Ba<sub>3</sub>V<sub>2</sub>O<sub>8</sub> (space group #12)
functional: HSE06
volume: 15.9 Å³ per atom
experimental value: Ba3V2O8 (R-3m): volume 15.70 Å³/atom (diffraction)